ordered Sr₀.₂₅Ca₀.₇₅Mg (P4/mmm) by HISS → mean atomic volume 33.5 Å3/atom
BiAsSe₃ (P2₁/m) by AM05 → mean atomic volume 27.7 Å3/atom
Cs₂LiNF₆ (Fm3̄m), under an applied pressure of 6 GPa by r2SCANh → mean atomic volume 13.4 Å3/atom
LuCoF₅ (C2/c) by DFT (PBEsol) → mean atomic volume 14.1 Å3/atom
B2 MgO by SCAN+rVV10 → mean atomic volume 8.9 Å3/atom; vs lab value: MgO (Fm-3m): volume = 9.34 Å³/atom (296 K, diffraction)
Pb₄SnS₂Se₃ (R3̄m), ε_biax = -2% in the (0001) plane by r2SCAN meta-GGA → mean atomic volume 27.3 Å3/atom
Ta₃Nb₂VAs₃P₃ (C2) by r2SCAN meta-GGA → mean atomic volume 16.3 Å3/atom
ordered Ba₁.₅Sr₀.₅GeO₃ (P3̄m1) by SevenNet-0 (machine-learned potential) → mean atomic volume 19.5 Å3/atom